DFT results

Q: What does GFN1-xTB (tight binding) give for Ti8CN7 [Cmmm] (+2% biaxial strain in the (001) plane)?
A: The volume is 9.5 Å³/atom.

Task: estimate the PBE+D3(BJ) result for ZrMoS4 (zirconium molybdenum sulfide) [P-6m2] (-2.4% (0001) biaxial strain).
Answer: volume 18.6 Å³/atom

Experiment gives AlSb (F-43m) a volume of 28.86 Å³/atom (diffraction).
Task: estimate the PBEsol result for AlSb (aluminum antimonide).
Answer: volume 30.2 Å³/atom

Task: estimate the LDA result for In4Ga2P3Sb3 [Cm] (+0.8% (001) biaxial strain).
Answer: volume 27.4 Å³/atom

Task: estimate the PBE result for CoPtGeSi [P21] (-1.2% [100] uniaxial strain).
Answer: volume 13.8 Å³/atom

Q: What does SevenNet-0 (machine-learned potential) give for Ce2AsO2 [I4/mmm]?
A: The volume is 18.8 Å³/atom.

Task: estimate the PBE+U result for Ag3NiB2O6 [P21/c].
Answer: volume 11.9 Å³/atom

Q: What does PET-OMAD-S (machine-learned potential) give for intermetallic Sn2MgIn [Fm-3m]?
A: The volume is 24.8 Å³/atom.

Task: estimate the PBEsol result for In4NSb3 [Cm].
Answer: volume 28.7 Å³/atom

Task: estimate the PBE result for ordered Ta1.5Nb1.5RuC2 [P-3m1] (+1% [1-100] uniaxial strain).
Answer: volume 13.2 Å³/atom

Q: What does r2SCAN give for CSi2O6 [C222]?
A: The volume is 11.5 Å³/atom.

Task: estimate the PET-MAD-S 1.6 (machine-learned potential) result for IrCoGe (iridium cobalt germanide) [P63/mmc] (at 3 gigapascals).
Answer: volume 12.6 Å³/atom